{"compound": "ScTaFeGe₂", "space_group": "C2/m, #12", "system": "in the unit cell of ScZrFeGe₂", "method": "r2SCAN", "incompressibility [GPa]": 108}
{"compound": "WCo₂Zn", "space_group": "P4/mmm, #123", "method": "LAK", "calculated E_gap [eV]": 0.0}
{"compound": "Cs₂WBr₄I₂", "space_group": "I4/mmm, #139", "method": "WC", "calculated E_gap [eV]": 0.0}
{"compound": "HfZr6In", "space_group": "Amm2", "system": "-0.8% uniaxial strain along [001]", "method": "PBEsol", "atomic volume [Å3/atom]": 22}
{"compound": "Co₂Ni₉As", "space_group": "P4/mmm, #123", "system": "(001)-plane biaxial strain: -0.8%", "method": "PBEsol", "average DOS within approximately ±0.4 eV of the Fermi level [states/eV per atom]": 1.274, "spin polarization near the Fermi level [%]": -58.17, "largest atomic spin magnetic moment [μB]": 1.695, "strain energy E_s [meV/atom]": 1.216, "average of the two in-plane principal stresses (tension taken as positive) [GPa]": -2.434}
{"compound": "C₃₄H₄₄", "space_group": "P1̄, #2", "measured": "volume = 8.63 Å³/atom (223 K, diffraction)", "method": "r2SCAN+D3(BJ)", "remark": "doubtful: the cell isn't fully relaxed", "atomic volume [Å3/atom]": 8}
{"compound": "Co₄Pd₃", "space_group": "I4/mmm, #139", "method": "EAM (force field)", "polycrystalline shear modulus in the Voigt-Reuss-Hill approximation [GPa]": 59.23, "Young's modulus (Voigt–Reuss–Hill average) [GPa]": 160.7, "C11 [GPa]": 284.7, "C12 [GPa]": 117.7, "C13 [GPa]": 167.2, "C33 [GPa]": 207.1}
{"compound": "PdNi3Ge2", "space_group": "P4mm", "method": "r2SCAN", "E_f [eV per atom]": -0.3}
{"compound": "Mg₂ScVO₆", "space_group": "R3, #146", "method": "PBEsol", "crystallographic density D_x [g/cc]": 3.859, "⟨d_NN⟩ [angstrom]": 1.917, "a [angstrom]": 5.122, "lattice parameter c [angstrom]": 13.66, "average Sc-site bond length (3 nearest neighbors) [angstrom]": 1.997}
{"compound": "ordered Sn₀.₆₂₅Ge₀.₃₇₅O", "space_group": "P4mm, #99", "system": "P4mm ordering, 33% unlike pairs", "method": "rev-vdW-DF2", "atomic volume [Å3/atom]": 17}
{"compound": "HfTaS2Se2", "space_group": "P-3m1", "method": "LDA", "E_f [eV per atom]": -1.3}
{"compound": "La₂PbHfO₆", "space_group": "R3, #146", "method": "r2SCAN", "median optical excitation energy [eV]": 7.573}
{"compound": "Y₆Al₂CN", "space_group": "P4/mmm, #123", "method": "LDA", "average DOS within approximately ±0.2 eV of the Fermi level [states/eV per atom]": 0.325}
{"compound": "IrIn₂BiO₈", "space_group": "Cmmm, #65", "method": "SevenNet-l3i5 (machine-learned potential)", "lowest zone-center optical phonon frequency (negative if imaginary) [cm^-1]": 85.13}
{"compound": "RuCu₂O₅", "space_group": "I4mm, #107", "system": "(001)-plane biaxial strain: -0.8%", "method": "LDA", "average DOS within approximately ±0.2 eV of the Fermi level [states/eV per atom]": 0.251}
{"compound": "Ga₄Al₃P₃As₄", "space_group": "Imm2, #44", "method": "PBEsol", "calculated smallest valence-to-conduction band gap at the same k-point [eV]": 1.203}
{"compound": "FePdS₂", "space_group": "P6̄m2, #187", "method": "r2SCAN", "E_f [eV per atom]": -0.3}
{"compound": "CdZn₂SeTe₂", "space_group": "P3m1, #156", "system": "uniaxial ε_[112̄0] = +1.5%, ε_⊥ = 0", "method": "TPSSh", "calculated E_gap [eV]": 0.9}
{"compound": "Pu2O2Te", "space_group": "P-3m1", "method": "PBEsol", "lowest zone-center optical phonon frequency (negative if imaginary) [cm^-1]": 81.11}
{"compound": "Fe3Ni7", "space_group": "C2/m", "system": "+4.5% biaxial strain in the (001) plane", "method": "r2SCAN", "calculated E_gap [eV]": 0.0}
{"compound": "V₄Nb₅", "space_group": "I4/mmm, #139", "method": "PET-OMat-S (machine-learned potential)", "C11 [GPa]": 211.9, "C12 [GPa]": 145.5, "C13 [GPa]": 142.0, "C33 [GPa]": 209.2, "C44 [GPa]": -12.32}
{"compound": "TiW₅Al₂", "space_group": "P4̄m2, #115", "method": "LDA", "average DOS within approximately ±0.2 eV of the Fermi level [states/eV per atom]": 0.474}
{"compound": "ordered LiGaS₁.₅Te₀.₅", "space_group": "C2, #5", "method": "r2SCAN", "incompressibility [GPa]": 42}
{"compound": "Mg₆S₂SeTe₃", "space_group": "P3m1, #156", "method": "PBEsol", "electron effective mass m* [m0]": 0.22}